Compound  Symmetry  System  Method  Remark  Result  experiment
ilmenite-type ZnSnO3  R-3  Se substituting for Zn, 1 in 8  HSE06 hybrid DFT  -  calculated maximum gap around the Fermi energy 1.540 eV; calculated energy gap between occupied and unoccupied states 1.516 eV  undoped ZnSnO3 (R-3): band gap 3.7 eV (powder, optical absorption)
trigonal Ga6SbAs5  P31m  V_{As}⁰ (site 1 of 2), supercell of 36 atoms  r2SCAN meta-GGA  -  calculated maximum gap around the Fermi energy 0.252 eV; calculated energy gap between occupied and unoccupied states 0.000 eV  -
tetragonal AgBiCr2O8  I-4  vanadium atom occupying a chromium lattice site (site 1 of 2), sublattice concentration 1/8  DD-r2SCANH  doubtful: the run may have ended in a false, metastable or unconverged electronic or spin state  calculated maximum gap around the Fermi energy 2.105 eV; calculated energy gap between occupied and unoccupied states 0.000 eV; largest single-site spin moment (m_max) 0.222 μ_B  -
trigonal Y2H2ClI3  P3m1  -  HSEsol  -  calculated maximum gap around the Fermi energy 3.882 eV; calculated energy gap between occupied and unoccupied states 3.882 eV  -
rhombohedral Ba2AuO2Br  R-3m  -  SCAN  -  calculated maximum gap around the Fermi energy 2.657 eV; calculated energy gap between occupied and unoccupied states 2.657 eV  -
cubic SrTiO3  Pm-3m  As substituting for Ti, 1 in 8  HSE06 hybrid DFT  doubtful: the moment doesn't fit the electron count, so bands are partly filled on this k-mesh  calculated maximum gap around the Fermi energy 3.263 eV; calculated energy gap between occupied and unoccupied states 0.000 eV; total magnetization of the cell 0.500 μ_B; largest single-site spin moment (m_max) 0.137 μ_B  undoped SrTiO3 (cubic perovskite, Pm-3m): band gap 3.3 eV (indirect, approximate)
In4PAs3  P2221  Te substituting for As (site 3 of 3), 1 in 12  HSE06 hybrid DFT  -  calculated maximum gap around the Fermi energy 0.444 eV; calculated energy gap between occupied and unoccupied states 0.000 eV  -
W3MoS5Te3  Cm  -  HSE06+D3(BJ)  -  calculated maximum gap around the Fermi energy 1.115 eV; calculated energy gap between occupied and unoccupied states 1.115 eV  -
monoclinic W3MoSe7Te  Pm  Cl_{Se} (site 5 of 7), sublattice concentration 1/28  GFN1-xTB (tight binding)  -  calculated maximum gap around the Fermi energy 0.849 eV; calculated energy gap between occupied and unoccupied states 0.000 eV  -
cubic LiZrNiIn  F-43m  Pd_{Ni}, sublattice concentration 1/8  HISS  -  calculated maximum gap around the Fermi energy 0.676 eV; calculated energy gap between occupied and unoccupied states 0.676 eV  -
Si3Ge2Sn  Pm  Pb substituting for Si (site 5 of 6), 1 in 12  HSE06 hybrid DFT  -  calculated maximum gap around the Fermi energy 0.548 eV; calculated energy gap between occupied and unoccupied states 0.548 eV  -
rhombohedral Na2CaGeBr6  R3  -  HSE06 hybrid DFT  -  calculated maximum gap around the Fermi energy 4.395 eV; calculated energy gap between occupied and unoccupied states 4.395 eV  -
orthorhombic CaGe2O5  -  -  PBE0  -  calculated maximum gap around the Fermi energy 5.638 eV; calculated energy gap between occupied and unoccupied states 5.638 eV  -
orthorhombic Ca3SiO  Imma  -  HSEsol  -  calculated maximum gap around the Fermi energy 0.458 eV; calculated energy gap between occupied and unoccupied states 0.458 eV  band gap 0.87 eV (powder, diffuse reflectance)
monoclinic La2Ti2O7  C2/m  -  GW (G0W0 from PBEsol)  -  calculated maximum gap around the Fermi energy 6.005 eV; calculated energy gap between occupied and unoccupied states 6.005 eV  La2Ti2O7 (monoclinic perovskite, P21): band gap 3.8 eV
monoclinic LuBiO4  C2/c  S_{O} (3-fold site), sublattice concentration 1/16  HSE06 hybrid DFT  -  calculated maximum gap around the Fermi energy 2.735 eV; calculated energy gap between occupied and unoccupied states 1.663 eV  -
clinopyroxene MgGeO3  C2/c  -  DSH  -  calculated maximum gap around the Fermi energy 6.574 eV; calculated energy gap between occupied and unoccupied states 6.574 eV  MgGeO3 (Pbca): optical gap 5.68 eV (polycrystal, 295 K, diffuse reflectance)
hexagonal La3CrAlS7  P63  Se_{S} (site 1 of 3), sublattice concentration 1/14  HSE06 hybrid DFT  doubtful  calculated maximum gap around the Fermi energy 1.775 eV  -
cubic Y2O3  -  -  HISS  -  calculated maximum gap around the Fermi energy 6.466 eV; calculated energy gap between occupied and unoccupied states 6.466 eV  band gap 5.6 eV (approximate value)
InVO4-V  -  -  GW (G0W0 from r2SCAN)  -  calculated maximum gap around the Fermi energy 2.978 eV; calculated energy gap between occupied and unoccupied states 2.978 eV  -
Na2PbCdCl6  R3  -  r2SCAN+rVV10  -  calculated maximum gap around the Fermi energy 4.006 eV; calculated energy gap between occupied and unoccupied states 4.006 eV  -
monoclinic Ba6SSe5  C2/m  P_{Se} (site 2 of 3), sublattice concentration 1/15  HSE06 hybrid DFT  doubtful  calculated maximum gap around the Fermi energy 1.175 eV  -
AgH3NBr  P21/m  Pb substituting for Ag, 1 in 8  optB88-vdW  -  calculated maximum gap around the Fermi energy 1.848 eV; calculated energy gap between occupied and unoccupied states 0.278 eV  -
monoclinic ordered AgTe0.5S1.5  Cc  -  HISS  -  calculated maximum gap around the Fermi energy 2.736 eV; calculated energy gap between occupied and unoccupied states 2.736 eV  -
orthorhombic CaZnO2  Pnma  Ag_{Ca}, sublattice concentration 1/8  EV93  -  calculated maximum gap around the Fermi energy 1.765 eV; calculated energy gap between occupied and unoccupied states 0.188 eV  -
monoclinic CuAlSTe  Cc  Cl_{Te}, sublattice concentration 1/8  r2SCAN meta-GGA  -  calculated maximum gap around the Fermi energy 1.156 eV; calculated energy gap between occupied and unoccupied states 0.000 eV  -
orthorhombic Mg2GaPN4  Pmn21  -  DFT-LDA  -  calculated maximum gap around the Fermi energy 2.579 eV; calculated energy gap between occupied and unoccupied states 2.579 eV  -
rhombohedral Tl2MnGeCl6  R-3  Ge_{Tl}⁰, supercell of 30 atoms  HSE06 hybrid DFT  not the ground state; doubtful  calculated maximum gap around the Fermi energy 1.352 eV  -
Ge8S3Se4Te  Pm  neutral S vacancy (site 3 of 3), 32-atom cell  HSE06 hybrid DFT  -  calculated maximum gap around the Fermi energy 1.089 eV; calculated energy gap between occupied and unoccupied states 1.089 eV  -
Mo2S2SeTe  -  sheet  TASK  -  calculated maximum gap around the Fermi energy 1.512 eV; calculated energy gap between occupied and unoccupied states 1.512 eV  -
perovskite BaSnO3  -  Ag_{Sn}, sublattice concentration 1/7  DD-RSH-CAM  doubtful  calculated maximum gap around the Fermi energy 1.193 eV  undoped BaSnO3 (perovskite, Pm-3m): band gap 3.1 eV
triclinic CdSn5O6  P1  Pb_{Sn} (site 3 of 5), sublattice concentration 1/15  HSE06+D3(BJ)  -  calculated maximum gap around the Fermi energy 0.944 eV; calculated energy gap between occupied and unoccupied states 0.944 eV  -